Calculated properties

Formula, Symmetry, Case, Theory, Remark, Result, experiment
trigonal As1 Br1 Cr1 Li1, P3m1, -, MACE-MPA-0 (machine-learned potential), -, bulk modulus B 41 GPa, -
orthorhombic Hf1 O9 Pb3 Ti2, Cmmm, -, PBE, doubtful, reciprocal of the direction-averaged inverse hole effective mass 0.461 m_e, -
wurtzite CdTe, P63mc, -, r2SCAN+D3(BJ), -, bulk modulus B 42 GPa, "CdTe (cubic, F-43m): bulk modulus 42.4 GPa (298 K)"
WTi2VO8, C2/m, "+1% biaxial strain in the (010) plane, other dimensions held", PBE, -, density of states N(E) averaged over approximately EF ± 0.4 eV 0.467 states/eV per atom; degree of spin polarisation around EF 52.49 %; largest local magnetic moment (spin contribution) 1.797 Bohr magnetons; elastic strain energy 2.677 meV per atom; mean in-plane normal stress in the tension-positive convention 4.302 GPa, -
tetragonal Cd1 F2, P4₂/mnm, -, PBE+U, without LO-TO splitting, top zone-centre optical mode 431 1/cm, "Cd1 F2 (Fm-3m): highest zone-centre phonon 315 cm⁻¹ (300 K, Raman scattering)"
orthorhombic As1 Ga1 P1 Tl1, Pmm2, with the lattice vectors of InGaPAs, PBEsol, -, Voigt–Reuss–Hill shear modulus 32.66 GPa; E_Hill 85.08 GPa; ν (Hill average) 0.302; isotropic aggregate VP 4.185 km s⁻¹; polycrystalline transverse sound velocity 2.227 km s⁻¹; Debye temperature from elastic constants 257.0 K, -
Al1 I3, -, "two-dimensional crystal, +1% in-plane biaxial strain", PET-MAD-S 1.6 (machine-learned potential), -, elastic strain energy 1.216 meV per atom; average in-plane stress (tensile positive) 0.357 N/m, -
trigonal Ge1 N2 Zn1, P3m1, +0.8% strain applied along the [11-20] axis, PET-OMAD-S (machine-learned potential), -, lowest Γ-point phonon frequency excluding acoustic modes (imaginary reported as negative) 120.0 1/cm, -